| crystal | space group | system | method | remark | result | experiment |
|---|---|---|---|---|---|---|
| CaZnTe2 | P-31m | - | PET-OMat-S (machine-learned potential) | - | volume 29.1 Å³/atom | - |
| NaGaGeBrCl$_5$ | P1, triclinic | - | DFT (PBEsol) | - | energy of formation -1.16 eV/atom | - |
| RbPtO6Cl | P312 | -0.5% uniaxial strain along [0001] | r2SCAN0+SOC | - | computed band gap 4.38 eV | - |
| MnCd3Te4 | P-43m | - | DFT (PBEsol) | not the ground state | mean electron mass 0.05 m_e | - |
| RbKO | F$\bar{4}$3m, cubic | - | r2SCAN meta-GGA | - | lowest optical phonon at the zone centre (negative if imaginary) 131.3 cm⁻¹ | - |
| B$_4$PAsSb$_2$ | R3m, rhombohedral | - | GW (G0W0 from HSE06) | - | computed smallest direct gap 2.152 eV | - |
| KNaTiWN$_4$ | I$\bar{4}$, tetragonal | - | r2SCAN-L | - | mean electron mass 1.18 m_e | - |
| SnAu$_2$Sb | Pm, monoclinic | - | HSE06 hybrid DFT | - | density of states within about 0.2 eV of the Fermi level 0.352 states/eV per atom; mean Fermi velocity 12.13 10⁵ m/s | - |
| Ga$_4$As$_3$Bi | Amm2, orthorhombic | - | r2SCAN meta-GGA | without LO-TO splitting | top optical phonon 256 cm-1 | - |
| CsCdGaCl6 | P312 | - | DFT (PBEsol) | - | mean electron mass 0.70 m_e | - |
| AgAlSiS$_4$ | I$\bar{4}$, tetragonal | - | DFT (PBEsol) | without LO-TO splitting | top optical phonon 518 cm-1 | - |
| KBe4Sb3 | P4/mmm | - | DFT (PBEsol) | without LO-TO splitting | top optical phonon 453 cm-1 | - |
| Ba$_2$Ag$_5$YSe$_5$S | Cm, monoclinic | - | BEEF-vdW | - | energy of formation -1.05 eV/atom | - |
| La2AlGaO6 | R-3 | - | HSE06 hybrid DFT | - | density 6.925 g/cm³; mean distance to the nearest neighbour 2.018 Å; lattice constant a 5.442 Å; lattice constant c 13.20 Å; mean distance from the Al site to its 6 nearest neighbours 1.904 Å | - |
| PtTe | R$\bar{3}$m, rhombohedral | +2.4% uniaxial strain along [1-100] | HSE06+D3(BJ) | - | volume 21.3 Å³/atom | unstrained PtTe (R-3m): volume 22.65 Å³/atom (diffraction) |
| RbNaMgSe$_2$ | I$\bar{4}$m2, tetragonal | - | PBEsol+D3 | - | volume 28.2 Å³/atom | - |
| NaLi2BrI2 | I4/mmm | - | DFT (PBEsol) | - | volume 25.9 Å³/atom | - |
| Sr$_3$NF$_3$ | Pm$\bar{3}$m, cubic | - | DFT (PBEsol) | - | mean electron mass 0.39 m_e | - |
| MgPd2Zn3 | P6/mmm | - | HSEsol | - | density of states within about 0.2 eV of the Fermi level 0.297 states/eV per atom | - |
| CdAgBi | P6$_3$mc, hexagonal | - | SCAN | doubtful: it includes the strain energy of another functional's geometry | energy of formation 0.09 eV/atom | - |
| VIr$_2$Zn | P4/mmm, tetragonal | - | TM | - | density of states within about 0.2 eV of the Fermi level 0.751 states/eV per atom; mean Fermi velocity 4.944 10⁵ m/s | - |
| Ba$_2$CuNiO$_4$ | C2/m, monoclinic | -2% biaxial strain in the (001) plane | TASK | - | largest spin moment on one atom 0.517 μB | - |
| Zr2Pt2GeC | R3m | - | HLE17 | - | mean electron mass 0.11 m_e | - |
| MoAl$_2$ | Cmmm, orthorhombic | - | DFT (PBEsol) | - | density of states within about 0.2 eV of the Fermi level 0.714 states/eV per atom; shear modulus (Hill average) 79.79 GPa; Young's modulus (Hill average) 203.6 GPa; Poisson's ratio (Hill average) 0.276; longitudinal speed of sound in a polycrystal 6.805 km/s; transverse speed of sound in a polycrystal 3.787 km/s | - |